When FeCo2Si (Fm-3m, No. 225) is calculated with r2SCAN, the density of states within about 0.4 eV of the Fermi level is 0.389 states/eV per atom, the spin polarisation near the Fermi level is -29.92 % and the largest spin moment on one atom is 3.055 μB. Experiment gives it an ordered moment of 2.6 μB (L2_1 full Heusler, for Fe, 300 K, XMCD at L2). When Ga_{Al} (site 1 of 2) in Al2NbTi (I-4m2, No. 119) (1/18 substitution) is calculated with r2SCAN, the density of states within about 0.4 eV of the Fermi level is 0.603 states/eV per atom. We ran HSE06 on Sr3CaRh2Ag2N2 (Fmmm) and found that its density of states within about 0.4 eV of the Fermi level is 0.339 states/eV per atom, its shear modulus (Hill average) is 36.11 GPa, its Young's modulus (Hill average) is 92.11 GPa, its energy of mixing from Ca2RhAgN and Sr2RhAgN in the P4/mmm structure is 10.75 meV/atom, its Poisson's ratio (Hill average) is 0.275 and its longitudinal speed of sound in a polycrystal is 4.493 km/s. We ran LDA on Pt3PdSe8 (R-3, No. 148) and found that its density of states within about 0.4 eV of the Fermi level is 0.587 states/eV per atom. When Sn_{Al} in Al3Co3Si4 (Im-3m, No. 229) (1/12 substitution) is calculated with PBEsol, the density of states within about 0.4 eV of the Fermi level is 0.293 states/eV per atom. We ran r2SCAN on Cr substituting for Mo in Ti3Mo2Ni (P4/mmm) (1 in 8) and found that its density of states within about 0.4 eV of the Fermi level is 0.984 states/eV per atom, its spin polarisation near the Fermi level is -2.73 %, its net spin moment of the cell is 2.73 μB and its largest spin moment on one atom is 2.878 μB. We ran LDA on Pd9Mg2Ca (P4/mmm, No. 123) and found that its density of states within about 0.4 eV of the Fermi level is 0.843 states/eV per atom. When lead dioxide (Pnma, No. 62) is calculated with r2SCAN+SOC (remark: doubtful: the average over energy may be far from the value at the Fermi level itself, and can even change the other way), the density of states within about 0.4 eV of the Fermi level is 0.543 states/eV per atom. When In_{i}⁰ in TiCoInSe3 (P21/m, No. 11) (supercell size: 36 atoms) is calculated with HSE06, the density of states within about 0.4 eV of the Fermi level is 0.105 states/eV per atom, the spin polarisation near the Fermi level is -37.50 %, the net spin moment of the cell is 10.82 μB and the largest spin moment on one atom is 2.037 μB. When V_{Pt}⁰ in PtRh (I41/amd, No. 141) (supercell size: 32 atoms) is calculated with mBEEF, the density of states within about 0.4 eV of the Fermi level is 1.457 states/eV per atom. When In2NiPd9 (P4/mmm, No. 123) is calculated with r2SCAN, the density of states within about 0.4 eV of the Fermi level is 0.850 states/eV per atom. We ran r2SCAN on V_{S}⁰ (next to 3 Sn) in Sn2NbS4Se2 (C2/m, No. 12) (supercell size: 27 atoms) and found that its density of states within about 0.4 eV of the Fermi level is 0.254 states/eV per atom. When Cd_{In} (site 2 of 2) in In3Pt12Zr (P4/mmm, No. 123) (1/6 substitution) is calculated with LDA, the density of states within about 0.4 eV of the Fermi level is 0.624 states/eV per atom. We ran r2SCAN on Ni substituting for Fe in FeB (Cmcm) (1 in 12) and found that its density of states within about 0.4 eV of the Fermi level is 0.470 states/eV per atom, its spin polarisation near the Fermi level is -46.63 %, its net spin moment of the cell is 20.91 μB and its largest spin moment on one atom is 2.165 μB. When Al substituting for B (site 2 of 2) in InB4Sb5 (Cm) (1 in 12) is calculated with PBEsol, the density of states within about 0.4 eV of the Fermi level is 0.119 states/eV per atom. When V_{Ir}⁰ (site 1 of 3) in CoIr4La2As3 (P-4m2, No. 115) (supercell size: 30 atoms) is calculated with r2SCAN, the density of states within about 0.4 eV of the Fermi level is 0.445 states/eV per atom, the spin polarisation near the Fermi level is -13.97 %, the net spin moment of the cell is 7.613 μB and the largest spin moment on one atom is 2.158 μB.